Computed values

IrCuGa2 (P4/mmm), keeping the IrCuAl2 lattice; DFT-PBEsol; density of states within about 0.2 eV of the Fermi level: 0.329 states/eV per atom; mean Fermi velocity: 5.494 10⁵ m/s; Drude plasma energy (mean over directions): 5.137 eV; Drude plasma energy (in the basal plane): 4.699 eV; Drude plasma energy (along c): 5.918 eV; resistivity times mean free path, ρλ (mean over directions): 13.29 10⁻¹⁶ Ω m²
LaLiSi3 (I4mm); DFT-PBEsol; density of states within about 0.2 eV of the Fermi level: 0.372 states/eV per atom; Drude plasma energy (mean over directions): 5.739 eV; Drude plasma energy (in the basal plane): 6.812 eV; Drude plasma energy (along c): 2.454 eV; resistivity times mean free path, ρλ (mean over directions): 12.45 10⁻¹⁶ Ω m²; resistivity times mean free path, ρλ (in the basal plane): 9.042 10⁻¹⁶ Ω m²
CuAl (Pmmn); WC; density of states within about 0.2 eV of the Fermi level: 0.254 states/eV per atom; mean Fermi velocity: 7.932 10⁵ m/s
D022 titanium trialuminide, under biaxial strain of +0.75% in the (001) plane; DFT (LDA); density of states within about 0.2 eV of the Fermi level: 0.446 states/eV per atom; mean Fermi velocity: 4.472 10⁵ m/s; energy relative to the unstrained cell: 1.532 meV/atom; mean in-plane stress, positive in tension: 2.072 GPa
A15 V3Sn (Pm-3n); MS2; density of states within about 0.2 eV of the Fermi level: 1.272 states/eV per atom
TaHf2N3 (P-6m2), keeping the TaNb2N3 lattice; DFT-PBE; density of states within about 0.2 eV of the Fermi level: 0.519 states/eV per atom
LaMgBN (P4/nmm); DFT-r2SCAN; density of states within about 0.2 eV of the Fermi level: 0.301 states/eV per atom; shear modulus (Hill average): 57.44 GPa; Young's modulus (Hill average): 143.6 GPa; elastic constant C11: 142.3 GPa; elastic constant C12: 89.43 GPa; elastic constant C13: 37.97 GPa
C15 YRh2; DFT-r2SCAN; density of states within about 0.2 eV of the Fermi level: 0.517 states/eV per atom
palladium; DFT-r2SCAN; density of states within about 0.2 eV of the Fermi level: 2.057 states/eV per atom; mean Fermi velocity: 2.925 10⁵ m/s; Drude plasma energy (mean over directions): 7.292 eV; resistivity times mean free path, ρλ (mean over directions): 4.493 10⁻¹⁶ Ω m² [experimental value: plasma energy 5.46 eV (Drude fit by eye to infrared optical constants)]
CsCl-type SbIn; LAK; density of states within about 0.2 eV of the Fermi level: 0.588 states/eV per atom; mean Fermi velocity: 10.91 10⁵ m/s
beryllium (P63/mmc), under an applied pressure of 5 GPa; PBE+D3; density of states within about 0.2 eV of the Fermi level: 0.056 states/eV per atom; Drude plasma energy (mean over directions): 5.843 eV; Drude plasma energy (in the basal plane): 6.269 eV; Drude plasma energy (along c): 4.880 eV; resistivity times mean free path, ρλ (mean over directions): 18.49 10⁻¹⁶ Ω m²; resistivity times mean free path, ρλ (in the basal plane): 16.40 10⁻¹⁶ Ω m²
cubic trivanadium silicide, under an applied pressure of 12 GPa; DFT-r2SCAN; density of states within about 0.2 eV of the Fermi level: 1.386 states/eV per atom
iridium, under an applied pressure of 2.5 GPa; DFT-PBE; density of states within about 0.2 eV of the Fermi level: 0.949 states/eV per atom; mean Fermi velocity: 7.656 10⁵ m/s; Drude plasma energy (mean over directions): 10.44 eV; resistivity times mean free path, ρλ (mean over directions): 3.729 10⁻¹⁶ Ω m² [experimental value: Ir (Fm-3m): product of resistivity and mean free path 3.8 10⁻¹⁶ Ω m² (film, 295 K, by Fuchs' model, Fuchs-Sondheimer fit of resistivity against thickness)]
rock-salt niobium carbide; DFT (LDA); density of states within about 0.2 eV of the Fermi level: 0.364 states/eV per atom; mean Fermi velocity: 8.053 10⁵ m/s; Drude plasma energy (mean over directions): 7.514 eV; resistivity times mean free path, ρλ (mean over directions): 7.097 10⁻¹⁶ Ω m²
cobalt monogermanide (Pm-3m); DFT-PBEsol; density of states within about 0.2 eV of the Fermi level: 0.768 states/eV per atom; mean Fermi velocity: 3.213 10⁵ m/s; spin polarisation near the Fermi level: -46.61 %; shear modulus (Hill average): 34.11 GPa; Young's modulus (Hill average): 96.03 GPa; elastic constant C11: 213.1 GPa
rock-salt hafnium carbide (Fm-3m); SCAN; density of states within about 0.2 eV of the Fermi level: 0.123 states/eV per atom